compound; symmetry; system; method; remark; result; expt.
ZnAu2Sb; #160; -; MACE-MPA-0 (machine-learned potential); -; mean atomic volume 21.5 Å^3/atom; -
calcium (Ca); #229; -; PET-OMAD-S (machine-learned potential); -; mean atomic volume 40.1 Å^3/atom; Ca (Fm-3m): volume = 43.34 Å³/atom (diffraction)
Al2CO; I-42d; -; HSE; -; calculated energy band gap 2.85 eV; -
Al5As2P3; #160; -; SG4; -; effective mass of electrons 0.31 m_e; -
Mg2Cd4S3Se3; P3m1; -; r²SCAN0; -; calculated smallest direct gap 2.985 eV; -
Al3YO6; #146; +1.5% uniaxial strain along [0001]; r²SCAN; -; static dielectric constant ε0 13.5; -
Mg4IrCuIn2; P-6m2; -; GGA-PBEsol; -; K0 76 GPa; -
Ga3InAsP3; #160; -; r²SCAN; without LO-TO splitting; highest optical phonon frequency at Γ 374 cm^-1; -
AuKCsP; #40; -; GGA-PBEsol; doubtful; static dielectric constant ε0 15.4; -
Ni2MgSb; #71; -; GAM; -; mean atomic volume 14.4 Å^3/atom; Ni2MgSb (Fm-3m): volume = 13.84 Å³/atom (diffraction)
Al3MgBa; #119; on the lattice of BaMgGa3; OFR2; -; calculated energy band gap 0.00 eV; -
ScZnRbBr6; #149; -; GGA-PBEsol; doubtful; mh* (harmonic average over directions) 1.729 m_e; -